* InPb4Te5 (I4/mmm), -3% uniaxial strain along [100], other dimensions held: DFT-PBE theoretical bandgap 0.00 eV
* NaSi2N3 (Cmc21), +1.12% shear strain between [100] and [001]: DFT-PBEsol theoretical bandgap 4.25 eV
* FePd3 (Pm-3m), in the FeNi3 lattice: revPBE theoretical bandgap 0.00 eV; vs experiment: unstrained FePd3 (Fm-3m): band gap 0 eV (a metal, no gap)
* GaAlN2 (P4/mmm), +1.6% equibiaxial strain in (001), other strain components zero: SCAN theoretical bandgap 1.38 eV
* anatase TiO2 (I41/amd): GW (G0W0 from PBE) theoretical bandgap 3.58 eV; vs experiment: band gap 3.2 eV (anatase, bulk value)
* CdZnS2 (P3m1): GW (G0W0 from PBE) theoretical bandgap 2.30 eV
* As2Sb2S3Te3 (Cm): DFT-PBE (remark: doubtful: the gap is so narrow that the bands may be crossed or inverted) theoretical bandgap 0.08 eV
* CuAlAsCl (R3m), ε_biax = +1.2% in the (0001) plane: HSE03 theoretical bandgap 2.15 eV
* K4ZnBiAs (R3m), ε_biax = -1% in the (10-10) plane: HSE06@PBE theoretical bandgap 0.98 eV
* Sc6NiTe2 (P-62m), -2.4% uniaxial strain along [11-20]: revPBE theoretical bandgap 0.00 eV; vs experiment: unstrained Sc6NiTe2 (P-62m): band gap 0 eV (a metal, no gap)
* HgMgS2 (P3m1): GW (G0W0 from PBE) theoretical bandgap 1.41 eV
* GePb5 (I-4m2), at a pressure of 1 GPa: MS2 theoretical bandgap 0.00 eV
* TiMoN2 (C2/m), +1.6% biaxial strain in the (100) plane: DFT-r2SCAN theoretical bandgap 0.00 eV
* CdGeP2 (P-4m2), at 2 GPa: DFT-PBE theoretical bandgap 0.00 eV; vs experiment: CdGeP2 (I-42d) at ambient pressure: band gap 1.8 eV
* ZrO2 (P42/nmc), -2% biaxial strain in the (001) plane: DFT-r2SCAN theoretical bandgap 4.81 eV; vs experiment: unstrained ZrO2 (tetragonal, P42/nmc): band gap 5.8 eV
* Zn2PBr, sheet, uniaxial Δa/a_0 = -0.75%, with a the shortest lattice vector: HSE06@PBE theoretical bandgap 1.20 eV
* GeSi3 (C2/m), uniaxial strain ∥ [100]: -1.5%: WC (remark: doubtful: the k-points may have missed a band edge, or a crossing of bands) theoretical bandgap 0.41 eV
* δ′-Ti2N (I41/amd), -1.5% biaxial strain in the (100) plane: DFT-PBE theoretical bandgap 0.00 eV
* Ga7AlBi8 (P-4m2): DFT-PBEsol theoretical bandgap 0.00 eV
* Zn2AsI (P3m1): GW (G0W0 from PBE) theoretical bandgap 1.03 eV
* In2Ga2AlAs5 (R3m), R3m configuration, 14% heteroatomic pairs: DFT-HSE06 theoretical bandgap 0.81 eV
* In2AlPSb2 (P3m1), in the In2GaPSb2 lattice: DFT-r2SCAN theoretical bandgap 0.00 eV
* HF (Cmc21): DFT (LDA) theoretical bandgap 7.46 eV
* ScGe2SbTe5 (P3m1): DFT-PBEsol theoretical bandgap 0.40 eV
* rock-salt ZrN, uniaxial strain ∥ [001]: -2.4%: DFT-PBE theoretical bandgap 0.00 eV; vs experiment: unstrained ZrN (NaCl type, Fm-3m): band gap 0 eV (a metal, no gap)
* SbTaS4 (P-6m2): DFT-HSE06 theoretical bandgap 0.00 eV
* HgLu2O4 (I4/mmm): DFT-PBEsol theoretical bandgap 0.00 eV
* wurtzite InAs: DFT-HSE06 theoretical bandgap 0.40 eV; vs experiment: InAs (wurtzite, P63mc): band gap 0.48 eV (nanostructure, 10 K, polarized photocurrent spectroscopy)
* wurtzite GaN (P63mc), -1% biaxial strain in the (0001) plane: HSE06+D3(BJ) theoretical bandgap 3.04 eV; vs experiment: unstrained GaN (P63mc): band gap 3.39 eV (bulk)
* MgI2, sheet: DFT-PBE theoretical bandgap 3.67 eV
* HfSnS3O (Cm): GLLB-SC theoretical bandgap 1.40 eV
* Ca2TiSnO6 (P4/mmm): DFT-HSE06 theoretical bandgap 3.37 eV